Computed values

- monoclinic HfPtSSe$_3$ (Pm, No. 6): PBE+D3(BJ) lattice constant a 5.765 Å, lattice constant b 3.682 Å, lattice constant c 6.041 Å
- rhombohedral Ta$_8$C$_5$ (R$\bar{3}$m, No. 166), neutral Ta vacancy (3-fold site), 26-atom cell, Ta-rich growth conditions: PET-MAD-S 1.6 (machine-learned potential) defect formation energy 4.00 eV
- NiTeSe (P3m1), (11-20) surface, 9.3 Å film: WC work function 4.81 eV
- MgGeN2 (P3m1): PET-OMat-S (machine-learned potential) bulk modulus 125 GPa
- orthorhombic TiV$_3$O$_8$ (Immm, No. 71): DFT (PBEsol) calculated band gap 0.00 eV
- tetragonal TeO$_2$ (P4$_3$2$_1$2, No. 96), neutral Cu at an interstitial site, 24-atom host supercell: DFT (PBEsol) calculated widest gap near the Fermi level 1.517 eV, calculated gap between filled and empty levels 0.000 eV; vs experiment: undoped TeO2 (P41212): band gap 3.58 eV (powder, 295 K, diffuse reflectance)
- hexagonal TaSe$_2$ (P6$_3$/mmc, No. 194), Te substituting for Se, 1 in every 16 substituted: DFT-LDA (remark: doubtful: it includes the strain energy of another functional's geometry) substitution energy 0.85 eV
- Si5C2Ge3 (C2), P substituting for Ge (site 1 of 2), 1 in 9: PET-MAD-S 1.6+D3(BJ) (machine-learned potential) substitution energy 0.05 eV